Computed values

Al1 As2 Ga4 In1 Sb4 (C2) | LDA | atomic volume 26.8 Å^3/atom
intermetallic Au2Cu3In (P-62m) | PET-MAD-S 1.6 (machine-learned potential) | atomic volume 15.4 Å^3/atom
monoclinic gallium sesquiselenide, biaxial ε∥ = +1.5%, (010) plane | PBEsol+D3 | atomic volume 24.5 Å^3/atom; vs experimental value: unstrained Ga2Se3 (Cc): volume = 24.56 Å³/atom (diffraction)
As4 In5 P1 (I-4m2) | PET-OMAD-S+D3(BJ) (machine-learned potential) | atomic volume 26.8 Å^3/atom
Au1 H1 La1 Sb1 (P3m1) | HSE06 | atomic volume 20.8 Å^3/atom
BeO (P42/mnm) | r2SCAN | atomic volume 7.1 Å^3/atom; vs experimental value: volume = 6.97 Å³/atom (diffraction)
Li4TiSnO6 (C2/m) | r2SCAN+D3(BJ)-ATM | atomic volume 9.7 Å^3/atom
manganese silver gold sulfide (MnAg2AuS4) (I-42m) | MACE-MPA-0 (machine-learned potential) (remark: doubtful: it relaxed to a cell whose proportions differ from the given one's by over 8%) | atomic volume 22.2 Å^3/atom
lutetium zirconium niobium oxide (LuZr2NbO8) (I-4) | PBEsol | atomic volume 11.3 Å^3/atom
K2PdPt2Te4 (Fmmm) | PBEsol | atomic volume 30.0 Å^3/atom
HfSn3SSe7 (P3m1), -1.2% biaxial strain in the (0001) plane | r2SCAN+D3(BJ) | atomic volume 25.2 Å^3/atom
Al1 Ga1 Ge1 Rb2 Si1 (Cm) | PBEsol | atomic volume 29.5 Å^3/atom